Simulation summary

Q: What does G₀W₀@r²SCAN give for zircon VLuO<sub>4</sub>?
A: The calculated band gap by G0W0 is 5.11 eV.
Experimentally, it has a band gap of 3.76 eV (optical absorption).

Task: estimate the G₀W₀@r²SCAN result for Ge<sub>2</sub>Cl<sub>3</sub>F (P-1).
Answer: calculated band gap by G0W0 5.48 eV

Q: What does G₀W₀@r²SCAN give for HgLi<sub>2</sub>SiO<sub>4</sub> (Pmn2<sub>1</sub>)?
A: The calculated band gap by G0W0 is 3.78 eV.

Q: What does G₀W₀@r²SCAN give for LiCN (Pnma)?
A: The calculated band gap by G0W0 is 9.46 eV.

Task: estimate the G₀W₀@r²SCAN result for Na<sub>4</sub>Al<sub>3</sub>Si<sub>3</sub>O<sub>13</sub>H (R3c).
Answer: calculated band gap by G0W0 8.15 eV

Task: estimate the G₀W₀@r²SCAN result for chalcopyrite-type BeSiP<sub>2</sub>.
Answer: calculated band gap by G0W0 2.10 eV

Q: What does G₀W₀@r²SCAN give for LiGe<sub>3</sub>AsTe<sub>5</sub> (R3m) (atoms: as cut)?
A: The calculated band gap by G0W0 is 0.85 eV.

Task: estimate the G₀W₀@r²SCAN result for SbS<sub>2</sub> (C2/m) (atoms: as cut).
Answer: calculated band gap by G0W0 1.64 eV